Computed values

At the GGA-PBEsol level, BaSrZn2Si2 (P-3m1) shows a bulk modulus of 53 GPa.
According to PBEsol+DMFT, Au₂Ti (I4/mmm) (biaxially strained by +2.4% in the (100) plane, cell otherwise fixed) has a largest lasting moment of a d shell in the paramagnet of 0.465 μB, a largest instantaneous moment of a d shell of 1.700 μB and a mass enhancement of the quasiparticles of 1.532.
According to HSE, Rb2NaLiSe2 (P-4m2) has a computed smallest direct gap of 3.304 eV.
At the GGA-PBEsol level, AsKNa₂ (Fm3̄m) shows a volume of 24.6 Å³ per atom.
At the rev-vdW-DF2 level, CsCl-type AlRu (ε_[111] = -4.5%, uniaxial) (remark: without LO-TO splitting) shows a highest zone-center phonon of 381 cm⁻¹.
At the optB88-vdW level, C₃SiSn (R3̄m) shows a density of states within about 0.2 eV of the Fermi level of 0.117 states/eV per atom.
At the HSE06+D3(BJ) level, WTiMo2S8 (P-6m2) (remark: without LO-TO splitting) shows a highest zone-center phonon of 496 cm⁻¹.
At the GGA-PBEsol level, CN₂Nb₂Zr (I4/mmm) shows a formation energy of -1.14 eV per atom.
At the r²SCAN level, ClF₆Na (R3̄) shows a hole mass (harmonic mean over directions) of 1.835 m_e, an elastic constant C11 of 22.26 GPa, an elastic constant C12 of 17.27 GPa, an elastic constant C13 of 19.53 GPa and an elastic constant C33 of 58.08 GPa.
At the r²SCAN level, WC-type CTa (remark: without LO-TO splitting) shows a highest zone-center phonon of 502 cm⁻¹.
At the GGA-PBEsol level, CaN₂Zr (R3̄m) (under 3 GPa pressure) (remark: without LO-TO splitting) shows a highest zone-center phonon of 614 cm⁻¹.
According to GGA-PBEsol, ordered Mo₀.₇₅W₀.₂₅O₃ (P1) has an electron effective mass of 0.54 electron masses.
At the r²SCAN level, AlAsS₄ (I4̄) shows a formation energy of -0.55 eV per atom.
According to GGA-PBEsol, AgLi₇O₄ (P4̄3m) has an electron effective mass of 0.57 electron masses.
According to revTPSS, Au (ε = +3% along [110], all other strain components zero) has a density of states within about 0.2 eV of the Fermi level of 0.290 states/eV per atom, a mean Fermi velocity of 13.36 10⁵ m/s, a Drude plasma energy (mean over directions) of 8.740 eV and a resistivity times mean free path, ρλ (mean over directions) of 8.729 10⁻¹⁶ Ω m². In experiments on unstrained Au (Fm-3m), the plasma energy is 9.02 eV (Drude fit to measurements, epsilon infinity taken as 1).
At the r²SCAN level, AgAuI2 (P63/mmc) (on the lattice of KAuI2) shows a lowest optical phonon at the zone centre (negative if imaginary) of -53.10 cm⁻¹, a mean electronic relative permittivity of 3.579 and a long-wavelength refractive index (mean over directions) of 1.892.
According to GGA-PBEsol, InLi₂NaP₂ (P3̄m1) has a computed smallest direct gap of 0.593 eV.
At the MACE-MPA-0 (machine-learned potential) level, ordered Sn₀.₅Ge₀.₅O₂ (Pmmm) (ε_[100] = +4.5%, uniaxial) (remark: without LO-TO splitting) shows a highest zone-center phonon of 797 cm⁻¹.
At the GGA-PBEsol level, CaF₂MgS (P4mm) (remark: without LO-TO splitting) shows a highest zone-center phonon of 470 cm⁻¹.
According to GW (G0W0@r2SCAN), perovskite F₃KZn (Pm3̄m) (+3% biaxial strain parallel to (001)) has a computed smallest direct gap of 9.232 eV.
At the DFT-LDA level, B₂GaInN₄ (I4̄2m) (ε_[001] = -0.8%, uniaxial) shows a computed smallest direct gap of 2.097 eV.
According to GGA-PBEsol, Sn4SSe3 (R-3m) (-1.2% uniaxial strain along [1-100]) has an energy relative to the unstrained cell of 0.683 meV/atom and a uniaxial stress, positive in tension of -0.662 GPa.
At the GGA-PBEsol level, AlIn₂Sc₃ (P4/mmm) shows a volume of 20.7 Å³ per atom.
According to RPA@PBEsol, AlMnNiRu (F4̄3m) (remark: doubtful: it includes the strain energy of another functional's geometry) has a formation energy of -0.40 eV per atom.
According to HSE06+BSE, La₅O₉Y (P3m1) has a refractive index at 589 nm with excitons of 2.166.
According to r²SCAN, GaBP2 (P-4m2) (-1% uniaxial strain along [001]) (remark: without LO-TO splitting) has a highest zone-center phonon of 686 cm⁻¹.
According to PET-OMAD-S (machine-learned potential), HgPb₂Sn₂Te₅ (Imm2) has a volume of 31.1 Å³ per atom.
According to SevenNet-l3i5 (machine-learned potential), ClIn (Cmcm) has a volume of 30.9 Å³ per atom. As measured, ClIn (P213) has a volume of 29.56 Å³/atom (diffraction).
According to GGA-PBEsol, Cu₂SSc₂Te₃ (C2) (+0.5% biaxial strain parallel to (100)) has an energy relative to the unstrained cell of 0.330 meV/atom and a mean in-plane stress, positive in tension of 0.472 GPa.
According to GGA-PBEsol, Cd₂Hg₃S₃Se₂ (Imm2) (+1.2% biaxial strain parallel to (001)) has an energy relative to the unstrained cell of 0.973 meV/atom and a mean in-plane stress, positive in tension of 0.489 GPa.
According to HISS, Li6S2Se (I4/mmm) has a computed band gap of 4.45 eV.
At the HSE level, Cd₂Mg₂SSe₃ (Amm2) (remark: without LO-TO splitting) shows a highest zone-center phonon of 309 cm⁻¹.